| crystal | space group | system | functional | V/N [Å³/atom] | expt. |
|---|---|---|---|---|---|
| BaLu2O4 | Cmcm | - | MACE-MPA-0 (machine-learned potential) | 15.2 | - |
| As2Ga5PSb2 | R3m, no. 160 | - | DFT (PBEsol) | 24.4 | - |
| Pb4SSe2Te | R3m, no. 160 | under 6 GPa pressure | PET-OMAD-S (machine-learned potential) | 26.2 | - |
| SiTe3Tl | C2/m, no. 12 | - | DFT-LDA | 30.6 | - |
| mercury telluride (HgTe) | Pnma, no. 62 | - | DFT-LDA | 31.5 | HgTe (F-43m): volume 33.70 Å³/atom (diffraction) |
| LaO2SbY | I4mm, no. 107 | - | DFT (PBEsol) | 20.6 | - |
| IKO6Sr2 | R-3, no. 148 | - | DFT (PBEsol) | 15.4 | - |
| GeO4Pt | I41md, no. 109 | - | DFT (PBEsol) | 10.1 | - |
| MoNZr2 | Immm, no. 71 | - | r2SCAN meta-GGA | 16.7 | - |
| CaPdAg | Imma | - | PET-OMat-S (machine-learned potential) | 20.8 | - |
| Mg2Os2P | P4/mbm, no. 127 | - | DFT (PBEsol) | 16.0 | - |
| Fe6Co2NiSi3 | Imm2 | - | SOGGA11 | 11.6 | - |
| PtRuSc2 | P4/mmm, no. 123 | +2% (100) biaxial strain | SOGGA | 16.8 | - |
| BaAl2As2 | R-3m | - | r2SCAN meta-GGA | 26.4 | - |
| O4SbV | I41/amd, no. 141 | - | DFT-LDA | 13.4 | - |
| CSi3 | P-3m1, no. 164 | - | MEAM (force field) | 15.2 | - |